DFT results

Q: What does PBE give for GeO2 (P6322)?
A: The volume is 18.3 Å³/atom.
Experiment gives GeO2 (P42/mnm) a volume of 9.26 Å³/atom (diffraction).

Q: What does RPBE give for the tetragonal rutile VO₂(001) surface (film 7.1 angstroms in thickness) (remark: doubtful: it includes the strain energy of another functional's geometry)?
A: The surface energy is 1.01 J/m2.

Task: estimate the PET-MAD-S 1.6 (machine-learned potential) result for Zn₂SeTe (P3m1).
Answer: elastic constant C44 21.99 GPa

Q: What does PBEsol give for neutral Vac_Li in InLiO (P4/mmm) (calculated in a cell of 24 atoms)?
A: The density of states within about 0.4 eV of the Fermi level is 0.218 states/eV per atom.

Q: What does PBEsol give for the Sn₃SSe₂(101̄0) surface (P3̄m1) (film 10.8 angstroms in thickness)?
A: The surface energy is 0.39 J/m2.

Q: What does PBE give for Ir substituting for Os in Os (P63/mmc) (1 in 36)?
A: The lattice constant a is 2.754 Å, the lattice constant c is 4.349 Å, the mean distance from the doped site to its 12 nearest neighbours is 2.732 Å and the change in volume per atom is 0.026 %.

Q: What does PBE give for a thin film exposing the (110) face of Na₂Se (around 10 angstroms thick, outermost sodium swapped out for silver)?
A: The ionization energy is 5.51 eV.

Task: estimate the RPBE result for neutral Vac_Al (next to 1 N and 3 O) in Al₃NO₃ (R3̄m) (28-atom supercell, referenced to the pure elements) (remark: doubtful: it includes the strain energy of another functional's geometry).
Answer: formation energy 9.79 eV

Task: estimate the PBEsol result for the alpha-quartz SiO₂(0001) surface (P3₁21) (film 5.5 angstroms in thickness).
Answer: ionization energy 8.25 eV
In experiments on SiO2 (amorphous), the ionisation energy is 9.4 eV.

Q: What does PBE give for the AgCuNiSn(100) surface (Pmn2₁) (film 8.9 angstroms in thickness)?
A: The surface energy is 0.81 J/m2.

Task: estimate the PBEsol result for the beta-GeTe(100) surface (film 6.0 angstroms in thickness).
Answer: ionization energy 4.06 eV

Q: What does LDA give for TiTaGe₂ (Amm2)?
A: The bulk modulus is 165 GPa.

Task: estimate the LDA+SOC result for the Te₂Se(100) surface (C2) (film 7.2 angstroms in thickness).
Answer: electron affinity 4.28 eV

Q: What does PET-OMAD-S (machine-learned potential) give for C_P in In₃P₂As (P3̄m1) (1/8 substitution)?
A: The substitution energy is 3.39 eV.

Q: What does PBE give for InGaAl2N4 (Pm)?
A: The volume is 12.2 Å³/atom.

Task: estimate the PBE+D3(BJ) result for a nanosheet of TaWTe₄ (Cm) (1L nanosheet).
Answer: cleavage energy 0.67 J/m2

Task: estimate the PBEsol result for neutral Ga_Al (site 1 of 3) in GaAl₃N₄ (Pm) (calculated in a cell of 32 atoms).
Answer: mean outward shift of the defect site's first shell of neighbours 0.046 Å and largest shift of a host atom 0.053 Å

Task: estimate the PBE result for Se substituting for N (site 2 of 4) in In5GaN6 (Pmm2) (1 in 12).
Answer: theoretical gap between filled and empty levels 0.000 eV

Q: What does PBEsol give for the Ti₃Nb(100) surface (I4/mmm) (film 7.8 angstroms in thickness)?
A: The mean distance to the nearest neighbour is 2.683 Å, the distance between the film's outermost nuclei is 5.707 Å and the shortest distance between two atoms is 2.639 Å.

Q: What does PBE give for the MgNb₂O₆(100) surface (P4̄2₁m) (film 9.5 angstroms in thickness)?
A: The surface energy is 0.76 J/m2.

Task: estimate the r2SCAN result for the (100) surface of TaMo (Cmmm) (9.7 Å film).
Answer: work function 3.83 eV

Task: estimate the PBEsol result for Bi_S (next to 1 Cd and 3 Zn) in Cd₃Zn₂S₃Se₂ (Cm) (1/9 substitution).
Answer: lattice constant a 13.59 Å, lattice constant b 4.115 Å, lattice constant c 10.02 Å, mean distance from the doped site to its 4 nearest neighbours 2.696 Å and change in volume per atom 3.036 %

Q: What does vdW-DF-cx give for the CsGaS₂-mC16(001) surface (film 11.0 angstroms in thickness) (remark: doubtful: it includes the strain energy of another functional's geometry)?
A: The surface energy is 0.48 J/m2.

Task: estimate the MACE-MPA-0 (machine-learned potential) result for SrCaCl4 (R-3m).
Answer: formation energy -2.54 eV/atom

Task: estimate the PBEsol result for the VGe₂(0001) surface (P6₂22) (film 6.6 angstroms in thickness).
Answer: work function 4.35 eV

Q: What does PBEsol give for the In₄AlSb₅(010) surface (Cm) (film 9.1 angstroms in thickness)?
A: The theoretical band gap is 0.74 eV.

Q: What does HSEsol give for N substituting for O (site 1 of 3) in CaFeSi2O6 (C2/c) (8.33% N)?
A: The theoretical gap between filled and empty levels is 1.845 eV, the net spin moment of the cell is 9 μB and the largest spin moment on one atom is 3.960 μB.

Q: What does RPBE give for the (0001) surface of MoGaSi (P3212) (8.8 Å film)?
A: The theoretical band gap is 0.00 eV.

Task: estimate the r2SCAN+rVV10 result for Cu₂CdSnS₄ (Fmm2).
Answer: volume 20.9 Å³/atom

Task: estimate the PBE result for In₂Ga₂SbAs₃ (Pm).
Answer: volume 28.3 Å³/atom

Task: estimate the PBEsol result for the (110) surface of rock-salt ZrC (Fm-3m) (8.3 Å film).
Answer: work function 3.56 eV
When ZrC (Fm-3m) is measured, the work function is 3.8 eV.

Q: What does PBE+D3(BJ) give for Sb_Zr in HfZrS₄ (P3̄m1) (1/4 substitution)?
A: The substitution energy is 4.63 eV.